| Formula | Space group | Method | Volume [Å³/atom] | observed |
|---|---|---|---|---|
| EuCoGe3 | No. 107 | DFT-r2SCAN | 18.1 | - |
| La2NiGa | No. 11 | r²SCAN+rVV10 | 24.6 | - |
| Hf3GeN | No. 63 | DFT-r2SCAN | 16.1 | - |
| Li2MgH4 | No. 55 | r²SCAN+rVV10 | 9.3 | - |
| Cu(CO3)(OH) | No. 176 | r²SCAN+rVV10 | 13.7 | - |
| Sr6ZrO8 | No. 225 | DFT-r2SCAN | 17.4 | - |
| chalcopyrite AgAlSe2 | - | DFT-r2SCAN | 24.6 | volume 23.83 Å³/atom (diffraction) |
| Hf6RuSb2 | No. 189 | DFT-r2SCAN | 21.0 | - |
| Ca4AuGa3 | No. 25 | DFT-r2SCAN | 25.8 | - |
| BN | No. 216 | DFT-r2SCAN | 5.9 | volume 5.91 Å³/atom (diffraction) |
| CaNi2SnAs | I4mm | DFT-r2SCAN | 18.2 | - |
| Ga2PbTe | I-42d | r²SCAN+rVV10 | 30.9 | - |
| Bi2NiO6 | No. 136 | r²SCAN+U | 12.6 | - |
| CaY6S8 | Fm-3m | DFT-r2SCAN | 22.5 | - |
| CdAs2 | I4122 | DFT-r2SCAN | 25.4 | - |
| pyrite-type PbO2 | No. 205 | r²SCAN+rVV10 | 12.8 | PbO2 (P42/mnm): volume 13.88 Å³/atom (diffraction) |
| ordered Hf0.875Zr0.125O2 | No. 2 | DFT-r2SCAN | 11.6 | - |
| TiRuO4 | No. 65 | DFT-r2SCAN | 10.6 | - |
| La3Ge2Si2 | No. 71 | DFT-r2SCAN | 24.7 | - |
| TaMoB2 | No. 38 | DFT-r2SCAN | 10.8 | - |
| MgAuSb | No. 216 | DFT-r2SCAN | 22.6 | - |
| Ti10Al3Sb3 | P-62m | DFT-r2SCAN | 17.8 | - |
| Cs2Al2Sb2O7 | P-3m1 | DFT-r2SCAN | 19.6 | - |
| Ti5Fe4Sb4 | R3m | DFT-r2SCAN | 16.9 | - |
| Y5AlSe4 | I4/m | DFT-r2SCAN | 24.8 | - |
| chalcopyrite ZnGeP2 | - | DFT-r2SCAN | 19.9 | volume 20.05 Å³/atom (diffraction) |
| ZrCoGa | No. 189 | DFT-r2SCAN | 15.5 | - |
| SrAuO2 | C2/m | DFT-r2SCAN | 15.8 | - |
| Sc5SbTe5 | No. 12 | rev-vdW-DF2 | 26.8 | - |
| LaGaSe2 | R-3m | r²SCAN+rVV10 | 29.1 | - |
| orthorhombic PrVO3 | - | DFT-r2SCAN | 11.9 | PrVO3 (Pm-3m): volume 11.77 Å³/atom (diffraction) |
| CaSbO2I | Cmcm | r²SCANh | 20.5 | - |